With evGW0@r2SCAN, we obtain for Al4PAsSb2 (Cm) (-3% uniaxial strain along [001]) a calculated minimum vertical band gap of 1.785 eV.

Calculations on MgSr3Ba4Si4 (Pm, no. 6) with WC (remark: doubtful: the gap is so narrow that the bands may be crossed or inverted) yield a calculated minimum vertical band gap of 0.059 eV.

With hybrid DFT (HSE06), we obtain for vacancy-ordered double perovskite Rb2SeBr6 (4 GPa) a calculated minimum vertical band gap of 2.610 eV and a hole effective mass (harmonic mean over directions) of 1.146 m0.

Calculations on Tl3SeO3F3 (R3m, no. 160) with revPBE0 yield a calculated minimum vertical band gap of 3.917 eV and a median photon energy of the optical transitions of 8.832 eV.

Calculations on AlScGa2O6 (C2/m, no. 12) with CAM-B3LYP yield a calculated minimum vertical band gap of 6.863 eV.

Calculations on Rb2PtC6N6 (P-31m) with hybrid DFT (HSE06) yield a calculated minimum vertical band gap of 7.314 eV and a hole effective mass (harmonic mean over directions) of 4.581 m0.

With r2SCAN+rVV10, we obtain for Mg2CdCl6 (C2/m) a calculated minimum vertical band gap of 4.934 eV.

Calculations on YGeTaO6 (P42nm, no. 102) (constrained to the ScGeTaO6 lattice) with revPBE0 yield a calculated minimum vertical band gap of 5.252 eV.

With DFT (r2SCAN), we obtain for Nb2SbO7F (Cmmm, no. 65) (ε_biax = +1.5% in the (001) plane) a calculated minimum vertical band gap of 2.504 eV.

With evGW0@r2SCAN, we obtain for C4HN5 (P21/c) (+1.5% uniaxial strain along [100]) a calculated minimum vertical band gap of 7.253 eV.

Calculations on rock-salt ZnO with DFT-PBEsol yield a calculated minimum vertical band gap of 2.301 eV. As measured, ZnO (P63mc) has a band gap of 3.37 eV (300 K).

With hybrid DFT (HSE06), we obtain for Zr3PbBa2O9 (C2, no. 5) (ε_biax = +2.4% in the (100) plane) a calculated minimum vertical band gap of 5.060 eV.

Calculations on C10H12P2O4 (P-1, no. 2) (1 GPa) with HSE06+D3 yield a calculated minimum vertical band gap of 4.722 eV and a hole effective mass (harmonic mean over directions) of 1.966 m0.

Calculations on tetragonal InTe (I4/mcm, no. 140) (+1.6% axial strain in the [001] direction) with HISS yield a calculated minimum vertical band gap of 0.530 eV and a median photon energy of the optical transitions of 3.504 eV. Experiment gives unstrained InTe (tetragonal TlSe-type, I4/mcm) a band gap of 0.4 eV (77 K, scanning tunnelling spectroscopy).

With B1WC, we obtain for C2H2N2O (Pnma) (at 4 GPa) a calculated minimum vertical band gap of 5.125 eV.

With hybrid DFT (HSE06), we obtain for ZrBi3CuNa2S8 (C2/m, no. 12) a calculated minimum vertical band gap of 2.077 eV.

Calculations on Sc2GeS4 (Fd-3m) with hybrid DFT (HSE06) yield a calculated minimum vertical band gap of 1.620 eV and a hole effective mass (harmonic mean over directions) of 0.465 m0.

With hybrid DFT (HSE06), we obtain for Zn3Mg2S2Se3 (Imm2, no. 44) a calculated minimum vertical band gap of 2.981 eV and a hole effective mass (harmonic mean over directions) of 0.534 m0.

With HSE06+D3, we obtain for CS2 (Cmce, no. 64) (ε_biax = -0.8% in the (001) plane) a calculated minimum vertical band gap of 4.272 eV and a median photon energy of the optical transitions of 5.287 eV.

With HSEsol, we obtain for MoMg3N4 (C2/m, no. 12) a calculated minimum vertical band gap of 3.362 eV.

With GW (G₀W₀@HSE06), we obtain for CdBeSeTe (R3m) a calculated minimum vertical band gap of 1.638 eV.

Calculations on LaSH (P-6m2) (at 12 GPa) with GW (G₀W₀@HSE06) yield a calculated minimum vertical band gap of 3.683 eV.

Calculations on GeBi2Te4 (I-4m2, no. 119) with hybrid DFT (HSE06) yield a calculated minimum vertical band gap of 0.207 eV. In the lab, GeBi2Te4 (R-3m) shows a band gap of 0.2 eV.

With r2SCAN+D3(BJ), we obtain for MgCdSn4O6 (Pm) (-1% biaxial strain in the (001) plane) (remark: doubtful: the gap is so narrow that the bands may be crossed or inverted) a calculated minimum vertical band gap of 1.373 eV.